DFT results

formula  symmetry  system  lab value  method  ΔH_f [eV per atom]
monoclinic Ag2MnO2  C2/m  -  -  r²SCAN+rVV10  -1.2
trigonal C4GeTa4V  P3m1  non-spin-polarized  -  r2SCAN meta-GGA  -0.6
orthorhombic FeNa4O3  Cmc21  -  FeNa4O3 (Cc): formation enthalpy = -1206 kJ/mol (298 K, acid solution calorimetry)  r2SCAN meta-GGA  -1.5
Cs2AuI  R-3m  -  -  HSE06 hybrid DFT  -1.0